First-principles data

compound  space group  system  method  remark  result  observed
LiNbRhTl  F-43m  -  PBE0  -  computed smallest direct gap 2.057 eV  -
CaLi2Sb2Sr  P-3m1  -  r2SCAN  -  hole mass (harmonic mean over directions) 0.212 m_e  -
LiPd2Au9  P-3m1  -  HSE06  without LO-TO splitting  highest zone-center phonon 276 cm-1  -
Pt2S2Se3SnTe  Cm  -  rVV10  -  computed band gap 0.00 eV  -
zincblende CuO  -  uniaxial strain ∥ [110]: -1.2%  HSE06  without LO-TO splitting  highest zone-center phonon 267 cm-1  unstrained CuO (monoclinic tenorite, C2/c): highest zone-centre phonon 633.5 cm⁻¹ (powder, in situ Raman)
AsTa  R3m  -  LDA  -  volume 17.0 Å³/atom  -
W3Te  Pm-3n  -  PET-OMAD-S (machine-learned potential)  -  longitudinal speed of sound in a polycrystal 4.529 km/s; transverse speed of sound in a polycrystal 2.183 km/s; elastic Debye temperature 285.8 K  -
Ge2N4Sn  R3m  -  r2SCAN  doubtful: two programs disagree under PBEsol  formation energy 0.06 eV/atom  -
stannite Cu2ZnGeS4  I-42m  -  HSE06  -  computed band gap 1.70 eV  band gap 2.25 eV (stannite, 300 K, direct)
BeS2Zn  P-4m2  uniaxial strain ∥ [001]: +3%  PBEsol  without LO-TO splitting  highest zone-center phonon 569 cm-1  -
B4PAs2Sb  Pmm2  -  PBEsol+D3(BJ)  -  formation energy 0.02 eV/atom  -
WSiO4  I41md  -  HSE12s  -  computed band gap 2.12 eV  -
BaInSr2  I4/mmm  -  optB86b-vdW  -  density of states within about 0.2 eV of the Fermi level 0.947 states/eV per atom  -
C2MoTa  P63/mmc  -  PBEsol  without LO-TO splitting  highest zone-center phonon 698 cm-1  -
ScAl2N3  Imm2  -  mTASK  -  electron effective mass 0.53 m_e  -
zincblende MgSe  F-43m  -  r2SCAN  -  volume 26.2 Å³/atom  -
CoGe2  Pnnm  -  PET-OMat-S (machine-learned potential)  -  volume 15.5 Å³/atom  -
NaInF2Cl2  P4/mmm  -  PBEsol  without LO-TO splitting  highest zone-center phonon 547 cm-1  -
AlGaI6Sn  R3  -  HSE06+D3(BJ)  -  volume 38.3 Å³/atom  -
CuNa2O2Rb  I4/mmm  -  r2SCAN  -  volume 16.8 Å³/atom  -
AgLuMgPd  F-43m  -  r²SCAN+D3(BJ)  -  formation energy -0.54 eV/atom  -
CaGe3S4  Pm  +2.4% isotropic strain within the (010) plane  rVV10  -  lattice constant a 4.179 Å; lattice constant b 3.838 Å; lattice constant c 11.60 Å; density 3.450 g/cm³; mean distance to the nearest neighbour 2.575 Å; shortest distance from Ge to its first shell of neighbours 2.527 Å  -
AuNiSrZn  R3m  lattice fixed to that of SrNiCuZn  PBEsol  -  lowest optical phonon at the zone centre (negative if imaginary) 91.03 cm⁻¹  -
ordered In0.5Ga0.5Se  R3m  -  LDA  without LO-TO splitting  highest zone-center phonon 198 cm-1  -